CaCdBe(SO4)F4 [I-4m2]
functional: HSEsol
theoretical direct band gap: 6.61 eV
volumetric mass density: 3.89 g cm⁻³
formation energy ΔE_cp relative to the most competing phases: 29 meV atom⁻¹

Mg4HfSn4GeF30 [P1]
functional: HSE06
theoretical direct band gap: 4.77 eV
theoretical band gap with SOC: 4.72 eV

Ge4Te3Se [R3m]
functional: HSEsol
theoretical direct band gap: 0.35 eV
volumetric mass density: 6.10 g cm⁻³
formation energy ΔE_cp relative to the most competing phases: 36 meV atom⁻¹

Al3BC3 [Imm2]
functional: r²SCAN
theoretical direct band gap: 1.23 eV

Mg2TaN3 [C2/m]
functional: HSE06
theoretical direct band gap: 2.54 eV
theoretical band gap with SOC: 2.11 eV

Cu2SiSe2S [Cc]
functional: HSE06
theoretical direct band gap: 1.67 eV
theoretical band gap with SOC: 1.64 eV

AgMgAlS3 [Cc]
functional: HSE06
theoretical direct band gap: 3.58 eV

KGd(CO3)2 [R-3]
functional: HSE06
theoretical direct band gap: 6.17 eV

RbSr2GdSn12O16 [P3]
functional: HSE06
theoretical direct band gap: 2.42 eV

Ga2TeSe [R3m]
functional: HSE06+D3
theoretical direct band gap: 1.07 eV
theoretical band gap with SOC: 0.92 eV
volumetric mass density: 5.49 g cm⁻³
formation energy ΔE_cp relative to the most competing phases: 33 meV atom⁻¹
experiment: GaTe0.5Se0.5 (alloy, monoclinic, C2/m): band gap = 1.8 eV (nanostructure, photoluminescence)

Sr4SiTeS [I212121]
functional: HSE06
theoretical direct band gap: 1.24 eV

Na6TlTe2 [P3m1]
functional: HSE06
theoretical direct band gap: 0.36 eV
theoretical band gap with SOC: 0.20 eV